First-principles data

According to DFT-PBEsol, TaW2N3 [P-6m2, No. 187] has an average DOS within approximately ±0.2 eV of the Fermi level of 0.424 states/eV per atom.
At the SCAN level, PtNi [R-3m] shows an average DOS within approximately ±0.2 eV of the Fermi level of 0.386 states/eV per atom, an average vF of 7.509 10⁵ m/s, a spin polarization around the Fermi energy of -13.59 % and a maximum local spin moment of 1.061 μ_B. When Ni0.5Pt0.5 (alloy, Fm-3m) is measured, the ordered moment is 0.28 μB (for Ni, magnetic diffuse neutron scattering).
According to DFT-PBEsol, ZrTi2Ni2Si3 [Pm, No. 6] has an average DOS within approximately ±0.2 eV of the Fermi level of 0.990 states/eV per atom.
At the LAK level, CoRuAl [F-43m, No. 216] shows an average DOS within approximately ±0.2 eV of the Fermi level of 0.623 states/eV per atom, a spin polarization around the Fermi energy of -58.89 % and a maximum local spin moment of 2.147 μ_B.
According to TPSS, B11 ZrAg [P4/nmm] has an average DOS within approximately ±0.2 eV of the Fermi level of 0.569 states/eV per atom and an average vF of 4.832 10⁵ m/s.
According to DFT-r2SCAN, hexagonal TiB2 (at 16 GPa) has an average DOS within approximately ±0.2 eV of the Fermi level of 0.118 states/eV per atom.
According to DFT (LDA), TaNb2CN2 [C2, No. 5] (+2.4% biaxial strain in the (100) plane) (remark: doubtful: the k-mesh, or the interpolation on it, may be too coarse) has an average DOS within approximately ±0.2 eV of the Fermi level of 0.438 states/eV per atom.
According to DFT-r2SCAN, Pb2TiNbO6 [Amm2, No. 38] has an average DOS within approximately ±0.2 eV of the Fermi level of 0.273 states/eV per atom.
At the DFT-r2SCAN level, Fe2CoPt [Pmmm, No. 47] shows an average DOS within approximately ±0.2 eV of the Fermi level of 0.806 states/eV per atom, an average vF of 3.458 10⁵ m/s, a spin polarization around the Fermi energy of -67.27 % and a maximum local spin moment of 3.023 μ_B.
According to rVV10, LaNi2Si2 [I4/mmm, No. 139] has an average DOS within approximately ±0.2 eV of the Fermi level of 0.768 states/eV per atom.
At the DFT-PBEsol level, Cu2PbSnTe4 [I-4, No. 82] (+1.6% biaxial strain in the (100) plane) shows an average DOS within approximately ±0.2 eV of the Fermi level of 0.467 states/eV per atom, an energy difference ΔE with respect to the unstrained lattice of 1.085 meV atom⁻¹ and an average in-plane stress (tensile positive) of 0.361 GPa.
According to DFT-PBE, Hf2Ti2CN3 [Pmm2, No. 25] has an average DOS within approximately ±0.2 eV of the Fermi level of 0.370 states/eV per atom.
According to vdW-DF-cx, L12 ScGa3 [Pm-3m] has an average DOS within approximately ±0.2 eV of the Fermi level of 0.411 states/eV per atom, an average vF of 7.026 10⁵ m/s, a polycrystalline shear modulus in the Voigt-Reuss-Hill approximation of 42.47 GPa, an isotropic Young's modulus in the Voigt–Reuss–Hill (VRH) scheme of 108.6 GPa, an elastic stiffness c11 of 140.4 GPa and an elastic stiffness c12 of 52.04 GPa.
At the DFT (LDA) level, HfZr [P-6m2, No. 187] (+3% biaxial strain in the (0001) plane, other dimensions held) shows an average DOS within approximately ±0.2 eV of the Fermi level of 0.941 states/eV per atom.
According to DFT (LDA), Fe6ZnSn [P2/m] has an average DOS within approximately ±0.2 eV of the Fermi level of 0.657 states/eV per atom, a spin polarization around the Fermi energy of -27.01 % and a maximum local spin moment of 2.587 μ_B.
At the DFT-PBEsol level, GeGa2Te4 [R-3m, No. 166] (on the lattice of GeIn2Te4) shows an average DOS within approximately ±0.2 eV of the Fermi level of 0.633 states/eV per atom.
At the DFT (LDA) level, a 2D form of Nb2Mo2S5Se3 (+2% biaxial strain in its plane) shows an average DOS within approximately ±0.2 eV of the Fermi level of 0.526 states/eV per atom.
At the DFT (LDA) level, In2AsBi [P-4m2, No. 115] shows an average DOS within approximately ±0.2 eV of the Fermi level of 0.410 states/eV per atom and an average vF of 9.878 10⁵ m/s.
At the DFT-PBE level, L21 ZnCo2Ge (on the lattice of FeCo2Ge) shows an average DOS within approximately ±0.2 eV of the Fermi level of 0.683 states/eV per atom, an average vF of 2.497 10⁵ m/s, a spin polarization around the Fermi energy of 16.58 % and a maximum local spin moment of 0.070 μ_B.
At the DFT-PBEsol level, a 2D form of Ti2Te3S (-3% biaxial strain in its plane) shows an average DOS within approximately ±0.2 eV of the Fermi level of 0.716 states/eV per atom, an energy difference ΔE with respect to the unstrained lattice of 15.74 meV atom⁻¹ and an average in-plane stress (tensile positive) of -2.579 N/m.
According to DFT-PBEsol, W4BSe [I-4m2] (on the lattice of W4BS) has an average DOS within approximately ±0.2 eV of the Fermi level of 0.778 states/eV per atom.
At the TPSS level, MnTe [P63/mmc] (-1% uniaxial strain along [11-20]) (remark: not the ground state) shows an average DOS within approximately ±0.2 eV of the Fermi level of 0.836 states/eV per atom, an average vF of 3.803 10⁵ m/s, a spin polarization around the Fermi energy of -26.23 % and a maximum local spin moment of 3.669 μ_B. In experiments on MnTe (P63/mmc), the ordered moment is 4.62 μB (for Mn, at 2 K, by neutron diffraction, on a single crystal).
According to DFT-PBEsol, Li2PbPBi [P4mm, No. 99] has an average DOS within approximately ±0.2 eV of the Fermi level of 0.409 states/eV per atom.
At the DFT-r2SCAN level, AgLu2Ge2 [P4/mbm, No. 127] (on the lattice of AgY2Ge2) shows an average DOS within approximately ±0.2 eV of the Fermi level of 0.415 states/eV per atom.
According to LAK, rock salt HfN [Fm-3m, No. 225] (-3% uniaxial strain along [001]) has an average DOS within approximately ±0.2 eV of the Fermi level of 0.286 states/eV per atom, an average vF of 11.20 10⁵ m/s, an energy difference ΔE with respect to the unstrained lattice of 19.18 meV atom⁻¹ and a uniaxial tensile stress (negative in compression) of -18.15 GPa.
According to DFT-PBE, a 2D form of NbS2 has an average DOS within approximately ±0.2 eV of the Fermi level of 0.617 states/eV per atom.
At the DFT (LDA) level, PtCdSeTe [P4/mmm, No. 123] shows an average DOS within approximately ±0.2 eV of the Fermi level of 0.415 states/eV per atom.
At the rSCAN level, GaTa [Cmmm, No. 65] (+3% uniaxial strain along [010], other dimensions held) shows an average DOS within approximately ±0.2 eV of the Fermi level of 0.422 states/eV per atom, an average vF of 5.583 10⁵ m/s, an energy difference ΔE with respect to the unstrained lattice of 11.32 meV atom⁻¹ and a uniaxial tensile stress (negative in compression) of 7.009 GPa.
According to DFT-PBEsol, NbCoCu [Imma, No. 74] has an average DOS within approximately ±0.2 eV of the Fermi level of 1.278 states/eV per atom, a spin polarization around the Fermi energy of 5.67 % and a maximum local spin moment of 0.225 μ_B.
According to DFT-PBEsol, Pb2ZrRuO6 [Amm2, No. 38] has an average DOS within approximately ±0.2 eV of the Fermi level of 0.350 states/eV per atom and a spin polarization around the Fermi energy of 2.06 %.
According to r2SCAN+rVV10, Co2Si [P63/mmc] (at 6 GPa) has an average DOS within approximately ±0.2 eV of the Fermi level of 0.724 states/eV per atom.
At the PBE+rVV10L level, Ru3Co [Imm2] (-3% uniaxial strain along [010]) shows an average DOS within approximately ±0.2 eV of the Fermi level of 1.014 states/eV per atom, an average vF of 3.971 10⁵ m/s, a spin polarization around the Fermi energy of 1.91 %, a maximum local spin moment of 0.657 μ_B, an energy difference ΔE with respect to the unstrained lattice of 18.89 meV atom⁻¹ and a uniaxial tensile stress (negative in compression) of -15.57 GPa.